1. NaLiAl2Te4 (I-4): r2SCAN+rVV10 mean atomic volume 31.8 A^3/atom
2. Pd7SbTe2 (I4/mmm): r2SCAN mean atomic volume 18.5 A^3/atom
3. MgAu2Ge (P21/m): r2SCAN mean atomic volume 18.3 A^3/atom
4. La6RuIrPt2 (R3): r2SCAN mean atomic volume 30.7 A^3/atom
5. ScZrPt4Ga2 (P-6m2): r2SCAN mean atomic volume 17.1 A^3/atom
6. CaLa2Ga3 (P4/mmm): r2SCAN mean atomic volume 26.0 A^3/atom
7. Cs2ZrBr4F2 (C2/m): r2SCAN+rVV10 mean atomic volume 30.6 A^3/atom
8. C6H12N2O8S3Zn (P21): r2SCAN+rVV10 mean atomic volume 9.8 A^3/atom [observed: volume = 10.40 Å³/atom (291 K, diffraction)]
9. YPaSe4 (C2/m): r2SCAN+rVV10 mean atomic volume 30.1 A^3/atom
10. LaCoGe2 (Cmcm): r2SCAN mean atomic volume 19.4 A^3/atom
11. Ca2Au7Zn2 (C2/m): r2SCAN mean atomic volume 20.5 A^3/atom
12. SrFeOsO6 (P312): r2SCAN+U mean atomic volume 13.8 A^3/atom
13. SrNi4Ga6 (P-6m2): r2SCAN mean atomic volume 15.1 A^3/atom
14. GeNb3Te6 (Pnma): r2SCAN+rVV10 mean atomic volume 26.6 A^3/atom
15. RuCuAl (Cmmm): r2SCAN mean atomic volume 12.8 A^3/atom
16. C11H17NO2 (P21): r2SCAN+rVV10 mean atomic volume 8.1 A^3/atom
17. BaNiZrS3 (Cmcm): r2SCAN mean atomic volume 20.7 A^3/atom
18. CoNi5 (Cmmm): r2SCAN mean atomic volume 10.6 A^3/atom
19. Na3Y2RhO6 (C2/m): r2SCAN mean atomic volume 12.7 A^3/atom
20. AuGe (P63/mmc): r2SCAN mean atomic volume 19.6 A^3/atom
21. C13H16ClN5O3PtS (P-1): r2SCAN+rVV10 mean atomic volume 10.2 A^3/atom
22. MnAl2AsO8 (Cmmm): r2SCAN+U mean atomic volume 9.1 A^3/atom
23. Ti5P2 (C2/c): r2SCAN mean atomic volume 15.3 A^3/atom
24. NiVAsO6 (P-31c): r2SCAN+U mean atomic volume 9.9 A^3/atom
25. CaRh4Ge2 (P42/mnm): r2SCAN mean atomic volume 16.2 A^3/atom
26. RbCu2ZrCl8 (P-1): r2SCAN+rVV10 mean atomic volume 26.4 A^3/atom
27. K2TlSeS (P21/m): r2SCAN+rVV10 mean atomic volume 31.4 A^3/atom
28. Sc6SnTe5 (C2/m): r2SCAN+rVV10 mean atomic volume 25.2 A^3/atom
29. Ba8As5Br (I-4): r2SCAN+rVV10 mean atomic volume 35.1 A^3/atom
30. Rb2KInBr4 (P2/m): r2SCAN+rVV10 mean atomic volume 37.6 A^3/atom
31. CsK2ZrCl8 (P2/m): r2SCAN+rVV10 mean atomic volume 28.1 A^3/atom
32. SrLa4Se5 (I4/mmm): r2SCAN+rVV10 mean atomic volume 28.4 A^3/atom